{"compound": "Zn2HgAsI3", "space_group": "Pm", "system": "+2.4% biaxial strain in the (010) plane", "method": "PBEsol", "lowest optical phonon at the zone centre (negative if imaginary) [cm⁻¹]": 23.67}
{"compound": "ZrGaAl2", "space_group": "I4/mmm", "system": "at 20 GPa", "method": "PBEsol", "remark": "without LO-TO splitting", "top optical phonon [cm-1]": 378}
{"compound": "AuSiP2", "space_group": "P-4m2", "method": "HSE06", "remark": "doubtful: it includes the strain energy of another functional's geometry", "energy of formation [eV/atom]": -0.1}
{"compound": "BaSr8As6", "space_group": "R-3", "method": "PBEsol", "mean electron mass [m_e]": 0.42}
{"compound": "Li3Sc3Ag3Al2Ga", "space_group": "Imm2", "system": "+1% biaxial strain in the (001) plane, other dimensions held", "method": "PET-MAD-S 1.6 (machine-learned potential)", "lowest optical phonon at the zone centre (negative if imaginary) [cm⁻¹]": 52.56}
{"compound": "RbYS2", "space_group": "R-3m", "system": "at 2 GPa", "method": "HSE06@PBE", "computed smallest direct gap [eV]": 3.952}
{"compound": "CuSnBi", "space_group": "F-43m", "system": "at 3 GPa", "method": "r2SCAN", "volume [Å³/atom]": 23}
{"compound": "Na2LiS3", "space_group": "Cm", "method": "r2SCAN+D3(BJ)-ATM", "computed band gap [eV]": 2.1}
{"compound": "zinc blende aluminium nitride", "system": "+1.2% shear strain between [001] and [110]", "method": "PBEsol", "computed smallest direct gap [eV]": 4.004, "measured": "AlN (F-43m): smallest direct gap 5.93 eV (film, spectroscopic ellipsometry)"}
{"compound": "Ba2LaRuO6", "space_group": "P-1", "system": "+1% biaxial strain in the (100) plane, other dimensions held", "method": "PBEsol", "remark": "not the ground state", "net moment [μB/atom]": 0.3}
{"compound": "rhombohedral sodium azide", "method": "optB86b-vdW", "computed band gap [eV]": 3.9}
{"compound": "ordered Al0.75In0.25Se", "space_group": "Pm-3m", "system": "-0.8% uniaxial strain along [110]", "method": "PBEsol", "lowest optical phonon at the zone centre (negative if imaginary) [cm⁻¹]": 55.75}
{"compound": "VPtGa", "space_group": "P6_3/mmc", "method": "PBEsol", "remark": "not the ground state; doubtful", "volume [Å³/atom]": 14}
{"compound": "Zr3Nb2WN6", "space_group": "P3m1", "method": "PBEsol", "density of states within about 0.4 eV of the Fermi level [states/eV per atom]": 0.353, "shear modulus (Hill average) [GPa]": 154.2, "Young's modulus (Hill average) [GPa]": 395.6, "elastic constant C11 [GPa]": 531.3, "elastic constant C12 [GPa]": 182.6, "elastic constant C13 [GPa]": 187.5}
{"compound": "beta-ZrSi", "space_group": "Cmcm", "system": "+3% biaxial strain in the (010) plane", "method": "HISS", "volume [Å³/atom]": 18, "measured": "unstrained ZrSi (Cmcm): volume 17.49 Å³/atom (diffraction)"}
{"compound": "CuGa2AsTe2", "space_group": "I-4m2", "method": "PET-MAD-S 1.6 (machine-learned potential)", "shear modulus (Hill average) [GPa]": 28.58, "Young's modulus (Hill average) [GPa]": 72.98, "elastic constant C11 [GPa]": 98.49, "elastic constant C12 [GPa]": 22.10, "elastic constant C13 [GPa]": 42.09, "elastic constant C33 [GPa]": 80.41}
{"compound": "ordered In0.2Ga0.8P", "space_group": "I-4m2", "method": "r2SCAN+SOC", "mean electron mass [m_e]": 0.27}
{"compound": "LaPtGe2Al", "space_group": "I4mm", "system": "on the lattice of LaPtGe2Si", "method": "HSE06", "computed band gap [eV]": 0.0}
{"compound": "KNa2MgH5", "space_group": "Immm", "method": "TASK", "computed smallest direct gap [eV]": 6.110}
{"compound": "iodine dioxide fluoride (IO2F)", "space_group": "Cc", "system": "+1% biaxial strain in the (010) plane", "method": "HSE06+D3(BJ)", "remark": "doubtful: it relaxed to a cell whose proportions differ from the given one's by over 8%", "computed smallest direct gap [eV]": 4.449, "energy relative to the unstrained cell [meV/atom]": 0.399, "mean in-plane stress, positive in tension [GPa]": 0.352}
{"compound": "Pd5AuAg2", "space_group": "P2/m", "method": "r2SCAN", "density [g/cm³]": 12.45, "mean distance to the nearest neighbour [Å]": 2.801, "lattice constant a [Å]": 4.866, "lattice constant b [Å]": 2.804, "lattice constant c [Å]": 9.371, "β of the conventional cell [°]": 99.71}
{"compound": "ZrTaMo2", "space_group": "Fm-3m", "method": "PBEsol", "energy of formation [eV/atom]": -0.1}
{"compound": "Sn2ZrSe6", "space_group": "R-3", "method": "rVV10", "energy of formation [eV/atom]": -0.6}
{"compound": "YIr", "space_group": "P6_3/mmc", "method": "PET-OMat-S (machine-learned potential)", "lowest optical phonon at the zone centre (negative if imaginary) [cm⁻¹]": 70.27}